crystal	space group	case	method	remark	result	measured
fluorite-type PtSn₂	-	-	HSE06	doubtful	density of electronic states g(E) within roughly 0.4 eV on either side of the Fermi level 0.258 states/eV per atom	-
kesterite Cu₂ZnSnS₄	-	(001)-plane biaxial strain: +2.4%	PET-OMat-S (machine-learned potential)	-	orientation-averaged phonon thermal conductivity at room temperature 5.644 W/m-K; phonon thermal conductivity perpendicular to the c-axis at room temperature 5.751 W/m-K; c-axis lattice thermal conductivity at room temperature 5.430 W/m-K; mean κ_lat of the monoisotopic crystal at room temperature 5.680 W/m-K	unstrained Cu2ZnSnS4 (I-4): thermal conductivity = 5.1 W/(m K) (single crystal, 295 K, 3-omega method), thermal conductivity = 4.72 W/(m K) (300 K)
Hg₂SeS	C2/m, #12	at the lattice parameters of Pb₂SeS	r²SCAN	-	nearest-neighbor distance averaged over all atoms 2.524 Å; mean distance d_avg of the 6 nearest atoms from the Hg site 3.112 Å	-
BaMnAs	P4/nmm, #129	at the lattice parameters of BaMnP	HSE06	-	calculated bandgap energy 0.00 eV	-
RbBeCl₃	Cmc2₁, #36	-	r²SCAN	-	volume 27.1 Å³ per atom	-
Mg2AlSi	Amm2	-	r²SCAN	-	density of electronic states g(E) within roughly 0.2 eV on either side of the Fermi level 0.215 states/eV per atom; Fermi velocity averaged over the Fermi surface 8.625 10⁵ m/s; intraband plasma frequency ωp (isotropic average) 4.879 eV; ρ0λ averaged over transport directions 20.14 10⁻¹⁶ Ω m²	-
Ge7S2SeTe4	R3m	-	PBEsol	doubtful: the gap is so narrow that the bands may be inverted	harmonic average of the effective mass of holes over crystal directions 0.569 m_e	-
TaNb₃TiN₅	P3m1, #156	-	TM	-	calculated bandgap energy 0.00 eV	-
Ru2Co3	C2/m	-	PBEsol	-	a 4.477 Å; lattice constant b 2.578 Å; lattice parameter c 10.33 Å; mass per unit volume 10.66 g/cm^3; nearest-neighbor distance averaged over all atoms 2.491 Å; mean Co–neighbor distance (12 nearest neighbors) 2.532 Å	-
LiIBr₂	P6₃/mmc, #194	-	PBEsol	without LO-TO splitting	highest-frequency Γ mode without LO–TO splitting 257 cm^-1	-
CaAuBi	P6₃mc, #186	-	r²SCAN	-	volume 26.2 Å³ per atom	CaAuBi (F-43m): volume = 26.80 Å³/atom (diffraction)
BaSrCaS₃	C2/m, #12	-	r²SCAN+D4	-	static k value 11.9	-
CuGa3P2Te2	P-4m2	-	PBEsol	-	volume 23.2 Å³ per atom	-
Pb4ZnS2Te3	R3m	-	HSE06	-	volume 37.9 Å³ per atom	-
K₄Li₄Te₃Se	Pm, #6	-	PET-OMAD-S (machine-learned potential)	-	shear sound speed (polycrystalline) 2.040 km/s; Debye temperature (elastic) 225.0 K	-
Sn₂Ta₃SbO₁₂	P1, #1	-	HSE06	-	harmonic average of the effective mass of holes over crystal directions 1.325 m_e; energy relative to the composition-weighted average of SnSb₂O₆ and SnTa₂O₆ in their C2/c forms -12.35 meV/atom	-